Simulation summary

When intermetallic NiPt in P-6m2 is calculated with LDA, the density of electronic states g(E) within roughly 0.2 eV on either side of the Fermi level is 1.697 states/eV per atom, the average vF is 2.433 10⁵ m/s, the spin polarisation near the Fermi level is -70.73 % and the highest spin moment of any atom is 0.756 μ_B. In the lab, Ni0.5Pt0.5 (alloy, Fm-3m) shows an ordered moment of 0.28 μB (for Ni, magnetic diffuse neutron scattering).

When Ta2MoC3 in P-3m1 is calculated with r²SCAN, the atomic volume is 10.9 Å3/atom.

When a sheet of GeSb2Te4 is calculated with MS2 (remark: doubtful), the ionization potential is 4.59 eV.

When anatase-type tin(IV) oxide (biaxially strained by +2.4% in the (001) plane) is calculated with PET-OMat-S (machine-learned potential), the atomic volume is 14.5 Å3/atom. In the lab, unstrained SnO2 (P42/mnm) shows a volume of 11.92 Å³/atom (diffraction).

When SrTiO3 in Amm2 (+1.6% uniaxial strain along [100]) is calculated with PET-MAD-S 1.6 (machine-learned potential), the atomic volume is 12.0 Å3/atom. In experiments on unstrained SrTiO3 (Pm-3m), the volume is 11.85 Å³/atom (diffraction).

We ran PBEsol on the cobalt nickel silicide CoNi4Si10 in I4/mmm ((001) in-plane biaxial strain of +1%, no out-of-plane cell relaxation) and found that its density of electronic states g(E) within roughly 0.4 eV on either side of the Fermi level is 0.242 states/eV per atom, its energy relative to the unstrained structure is 2.717 meV per atom and its average of the two in-plane principal stresses (tension taken as positive) is 3.331 GPa.

When niobium monophosphide (NbP) in P-6m2 (biaxially strained by -0.75% in the (10-10) plane) is calculated with PET-OMAD-S (machine-learned potential), the atomic volume is 15.4 Å3/atom.

We ran PBE on a sheet of TiSn2Se6 (+3% uniaxial strain along a shortest lattice vector) and found that its ionization potential is 5.81 eV.

We ran PET-MAD-S 1.6 (machine-learned potential) on GaAlAsSb in P3m1 (-0.5% biaxial strain in the (0001) plane) and found that its atomic volume is 25.9 Å3/atom.

When germanium(IV) oxide (GeO2) in Pa-3 (in the unit cell of RuO2) is calculated with PET-OMat-S (machine-learned potential), the longitudinal wave velocity of the polycrystalline aggregate is 7.131 km s⁻¹, the shear sound speed (polycrystalline) is 4.238 km s⁻¹ and the Debye temperature (elastic) is 655.6 K. In the lab, unstrained GeO2 (amorphous) shows a longitudinal speed of sound of 3.61 km/s (290 K), a transverse speed of sound of 2.21 km/s (290 K) and a Debye temperature of 309 K (low-temperature limit).

When PTaO4 in Cmmm (+3% uniaxial strain parallel to [010]) is calculated with PET-OMAD-S (machine-learned potential) (remark: without LO-TO splitting), the top zone-centre optical mode is 728 1/cm.

We ran r²SCAN on Ba2ZrTiO6 in P4/mmm (+3% uniaxial strain along [110], other dimensions held) and found that its energy relative to the unstrained structure is 10.81 meV per atom and its axial stress under uniaxial loading (tensile positive) is 8.593 GPa.